First-principles data

crystal, space group, case, experiment, method, remark, result
Co4RhO5(OH)5, P21, -, -, r2SCAN+U+rVV10, -, ρ_calc 5.14 g/cm^3; energy relative to competing phases 58 meV/atom
SrPb2(PF6)F5, P1, -, -, r2SCAN+rVV10, -, magnetic moment per atom 0.00 μB per atom
UNi2P2, I4/mmm, -, -, DFT (r2SCAN), -, bulk elastic modulus 134 GPa
MnSb2S4, Ibam, -, -, r2SCAN+rVV10, -, largest atom-resolved magnetic moment 4.15 Bohr magnetons; magnetisation μ0M 0.00 T; magnetic energy difference ΔE = E_other − EFM (lowest-energy other order) -80 meV per magnetic atom
D019 yttrium trialuminide, P6_3/mmc, -, "YAl3 (hexagonal, high-temperature): density 3.6 g/cm³", DFT (r2SCAN), -, ρ_calc 3.59 g/cm^3; energy relative to competing phases -27 meV/atom; atomization energy per atom 4.19 eV/atom; density of states at the Fermi level 0.34 per eV per atom
SrThB4C4, P4/m, no spin, -, DFT (r2SCAN), -, ρ_calc 6.00 g/cm^3; atomization energy per atom 6.72 eV/atom; density of states at the Fermi level 0.202 per eV per atom
RbCuS2, Cmcm, -, -, DFT (r2SCAN), -, magnetic moment per atom 0.00 μB per atom
t-hafnium dioxide, -, -, "HfO2 (monoclinic, P21/c): smallest direct gap 5.61 eV (powder, 300 K, diffuse reflectance)", DFT (PBE), -, computed smallest valence-to-conduction band separation at the same k-point 4.73 eV
AlOF, Pmmn, compare: mixture, -, DFT (PBEsol), -, Eg (PBEsol) 5.55 eV
Cr2SiO7, P1, -, -, r2SCAN+U, -, formation enthalpy -2.06 eV/atom
Cs4PtCl2, I4/mmm, -, -, hybrid DFT (HSE06), -, computed smallest valence-to-conduction band separation at the same k-point 2.77 eV
SrIr2Ga2, I4/mmm, -, -, DFT (r2SCAN), -, magnetic moment per atom 0.00 μB per atom
TiNb3S6, P6322, -, -, DFT (PBE), -, computed band gap Eg 0.00 eV
ZrNbCo2Sn2, P-4m2, -, -, DFT (PBEsol), the magnetic order is undecided, largest atom-resolved magnetic moment 0.16 Bohr magnetons; magnetisation μ0M 0.05 T; magnitude of the spin polarization at the Fermi level 23 %; magnetic energy difference ΔE = E_other − EFM (lowest-energy other order) 1 meV per magnetic atom
rhombohedral antimony tritelluride, -, -, density 6.5 g/cm³ (rhombohedral), r2SCAN+D3, -, ρ_calc 6.35 g/cm^3; energy relative to competing phases -36 meV/atom
KAu3Po2, P-3m1, -, -, r2SCAN+rVV10, -, magnetic moment per atom 0.00 μB per atom